Computed values

- La7PmBi7O29(IO3) [P1, no. 1]: r2SCAN atomic volume 14.8 Å³/atom
- Mg4V4SiP15O48 [P1, no. 1]: r2SCAN+U atomic volume 12.0 Å³/atom
- Co15Ge2Si3 [Immm, no. 71]: r2SCAN atomic volume 10.9 Å³/atom
- TcIn14Al16SnSb32 [P-42m, no. 111]: r2SCAN+rVV10 atomic volume 31.6 Å³/atom
- Co2N [Pbcn, no. 60]: r2SCAN atomic volume 9.2 Å³/atom; vs measured: Co2N (Pnnm): volume = 9.52 Å³/atom (diffraction)
- AuGaO2 [R-3m, no. 166]: r2SCAN atomic volume 12.1 Å³/atom
- Ba3Ni2Cr(P2O7)3 [P-1, no. 2]: r2SCAN+U atomic volume 13.1 Å³/atom
- L21 TmAu2In: r2SCAN atomic volume 20.3 Å³/atom; vs measured: volume = 20.14 Å³/atom (diffraction)
- Ni2SnSb [Pmmn, no. 59]: r2SCAN+rVV10 atomic volume 16.8 Å³/atom
- InGaF4 [Cmcm, no. 63]: r2SCAN atomic volume 15.8 Å³/atom
- Pd4AsS7 [P21, no. 4]: r2SCAN atomic volume 18.9 Å³/atom
- PbHf2GeO8 [I-42m]: r2SCAN atomic volume 11.3 Å³/atom
- GaRh3O6 [R3]: r2SCAN atomic volume 10.4 Å³/atom
- Hf3GaC2 [R-3m, no. 166]: r2SCAN atomic volume 15.0 Å³/atom
- Cu3Ge2Nb2O12 [P-1, no. 2]: r2SCAN+U atomic volume 11.9 Å³/atom
- W31N48 [P-31m]: BEEF-vdW atomic volume 11.2 Å³/atom
- pseudowollastonite-type SrSiO3: r2SCAN atomic volume 14.9 Å³/atom; vs measured: volume = 14.87 Å³/atom (293 K, diffraction)
- CsYO2 [R-3m]: r2SCAN+rVV10 atomic volume 18.2 Å³/atom
- gamma-Sn3N4: r2SCAN atomic volume 13.2 Å³/atom
- Zn2SeS [Pna21, no. 33]: r2SCAN atomic volume 21.1 Å³/atom
- Ca2NiO4 [Cmce, no. 64]: r2SCAN atomic volume 11.2 Å³/atom
- SrIr2BeB [P4/mmm, no. 123]: r2SCAN atomic volume 17.2 Å³/atom
- Sr3Ce4O9 [C2/m]: r2SCAN atomic volume 16.9 Å³/atom
- Ti3V5Co8Cu3Si8 [Pmm2, no. 25]: r2SCAN atomic volume 12.6 Å³/atom